Calculated properties

crystal, symmetry, system, method, remark, work function Φ [eV], experimental value
GeNiPdSi(100) surface, Pmn21, 5.0-Å-thick slab, DFT-PBE, -, 4.5, -
CGeSi2(11-20) surface, R3m, 10.1-Å-thick slab, BLYP, -, 4.2, -
3R-CaSi2, R-3m, "(11-20) surface, 9.5 Å film", WC, -, 3.7, -
NbSiAs, -, "(100) film, about 10 Å thick", DFT-PBEsol, -, 4.5, -
delta-HfN(001) surface, -, 11.2-Å-thick slab, DFT (r2SCAN), -, 2.1, HfN (Fm-3m): work function = 3.7 eV
MoReS4, Cm, "nanosheet, 2-layer", vdW-DF-cx, -, 4.6, -
InMo3Se3(0001) surface, P63/m, 4.5-Å-thick slab, DFT (LDA), -, 4.8, -
Ge3PbSi2Sn6(100) surface, C2, 6.6-Å-thick slab, DFT-PBE, -, 4.6, -
Nb2WMo2, R-3m, "(0001) surface, 13.8 Å film", DFT-PBE, -, 3.4, -
CsTaTe3, P63/mmc, "(10-10) surface, 6.9 Å film", DFT (r2SCAN), -, 3.8, -
Co2HfSi2, I4/mmm, "(100) surface, 5.5 Å film", DFT-PBEsol, -, 4.6, -
PtCu, -, "(11-20) film, about 10 Å thick ({110} on the underlying cubic axes), with Ag for the outermost Cu", AM05, -, 4.5, -
ZrTi3N4, R-3m, "(11-20) surface, 6.1 Å film", DFT-PBE, -, 3.1, -
NbS4W, Pmma, "nanosheet, number of layers: 1", r2SCAN+rVV10, -, 6.1, -
orthorhombic B4Fe(001) surface, -, 6.0-Å-thick slab, DFT-PBE, doubtful, 5.4, -
C, R-3m, "nanosheet, 3-layer", DFT (LDA), -, 4.7, "C (graphene, P63/mmc): work function = 4.5 eV (monolayer, UPS)"
AuLa(010) surface, Cmcm, 22.7-Å-thick slab, DFT-PBEsol, -, 2.7, -
PSn(100) surface, I4mm, 9.5-Å-thick slab, RPBE, -, 4.8, -
S-phase Al2CuMg(001) surface, -, 14.2-Å-thick slab, DFT (LDA), -, 4.4, -
AlCoN2Ti4(11-20) surface, P-6m2, 5.9-Å-thick slab, DFT-PBEsol, -, 3.3, -
C2TaY(11-20) surface, R-3m, 4.9-Å-thick slab, DFT (r2SCAN), -, 3.5, -
Pt2Mo-type Ni2V(001) surface, Immm, 15.0-Å-thick slab, DFT-PBEsol, -, 5.0, -
NbWO4, Cmmm, "(100) surface, 10.5 Å film", DFT (LDA), -, 4.8, -
FSbSe2Sr, P4/nmm, "nanosheet, 2-layer", r2SCAN+D3(BJ), -, 4.9, -